Simulation summary

With r2SCAN with the gap of HSE06, with independent particles, we obtain for ordered Mg₀.₇₅Zn₀.₂₅O (Pm3̄m) (gap: HSE06, wavelength: 1550, height: 310) a maximum refractive index over all polarization directions at a wavelength of 1550 nm of 1.79.

With time-dependent r2SCAN, we obtain for EuIrZn₂ (Cmcm) an energy of the dominant peak in the electron energy-loss spectrum from time-dependent DFT of 14.7 eV.

Calculations on InBi (Fm3̄m) with r2SCAN+rVV10 yield a cell volume per atom of 30 Å^3/atom. In the lab, InBi (P4/nmm) shows a volume of 29.88 Å³/atom (diffraction).

Calculations on Mg₂GeO₄ (Fd3̄m) with Slack's formula on r2SCAN's elastic constants yield a lattice thermal conductivity estimated with the Slack equation at 300 K of 21.4 W/(m·K).